DFT results

Task: estimate the DFT-PBEsol result for rhombohedral C1 Mg1 N2 (R-3m, rhombohedral).
Answer: calculated smallest direct gap 4.493 eV

Q: What does mBEEF give for monoclinic Cs1 H1 Mo1 O9 Sb2 (P21/c, monoclinic) (remark: doubtful: it includes the strain energy of another functional's geometry)?
A: The formation energy is -1.7 eV per atom.

Q: What does DFT-PBEsol give for orthorhombic Ge1 Se2 (Fdd2, orthorhombic) (biaxially strained by +1.2% in the (100) plane)?
A: The volume is 29 Å³ per atom.

Q: What does HISS give for hexagonal palladium bismuth telluride Pd2BiTe (P-6m2, hexagonal) (uniaxial [1-100] strain of +2.4%)?
A: The calculated band gap is 0.0 eV.

Task: estimate the DFT-r2SCAN result for hexagonal calcium nitride Ca3N2 (P63/mmc, hexagonal).
Answer: shear modulus (Hill average) 32.70 GPa, Young's modulus (Hill average) 85.21 GPa, elastic constant C11 117.4 GPa, elastic constant C12 70.97 GPa and elastic constant C13 43.07 GPa

Q: What does DFT-PBEsol give for tetragonal intermetallic LaPt2Pb2 (P4/nmm, tetragonal)?
A: The density of states within about 0.2 eV of the Fermi level is 0.588 states/eV per atom.

Task: estimate the HISS result for triclinic C6H8S4 (P1, triclinic) (external pressure of 4 GPa).
Answer: calculated band gap 3.3 eV

Q: What does QSGW give for tetragonal zinc aluminum oxide ZnAl2O4 (P-42m, tetragonal) (cell parameters taken from CdAl2O4)?
A: The calculated smallest direct gap is 6.477 eV.

Task: estimate the DFT-HSE06 result for monoclinic As1 Ge1 La4 Te2 (P2/m, monoclinic) (biaxially strained by +1% in the (010) plane).
Answer: volume 32 Å³ per atom

Q: What does DFT-r2SCAN give for hexagonal mercury telluride HgTe (P63/mmc, hexagonal) (external pressure of 0.5 GPa) (remark: doubtful: it relaxed to a cell whose proportions differ from the given one's by over 8%)?
A: The volume is 36 Å³ per atom.
As measured, HgTe (F-43m) at ambient pressure has a volume of 33.70 Å³/atom (diffraction).

Task: estimate the RPA@r2SCAN result for orthorhombic intermetallic TaWIrNi5 (Amm2, orthorhombic).
Answer: formation energy -0.2 eV per atom

Q: What does evGW0@r2SCAN give for monoclinic lanthanum scandium aluminum oxide La2ScAlO6 (C2/m, monoclinic)?
A: The calculated band gap is 5.9 eV.

Task: estimate the DFT-r2SCAN result for FeNi4Zn3 (P4/mmm) (+2% biaxial strain in the (001) plane, other dimensions held).
Answer: net magnetic moment 0.5 μB per atom

Task: estimate the HISS result for hexagonal intermetallic Ti3Pd2PtIn3 (P-62m, hexagonal) (ε = +3.6% along [0001], all other strain components zero).
Answer: net magnetic moment 0.4 μB per atom

Task: estimate the evGW0@r2SCAN result for orthorhombic copper molybdenum oxide CuMoO4 (Cmcm, orthorhombic) (ε = +2.4% along [100], all other strain components zero).
Answer: calculated band gap 4.2 eV

Q: What does DFT-HSE06 give for tetragonal lanthanum nickel copper silicide La2Ni4CuSi3 (P-4m2, tetragonal) (remark: doubtful: it includes the strain energy of another functional's geometry)?
A: The formation energy is -0.7 eV per atom.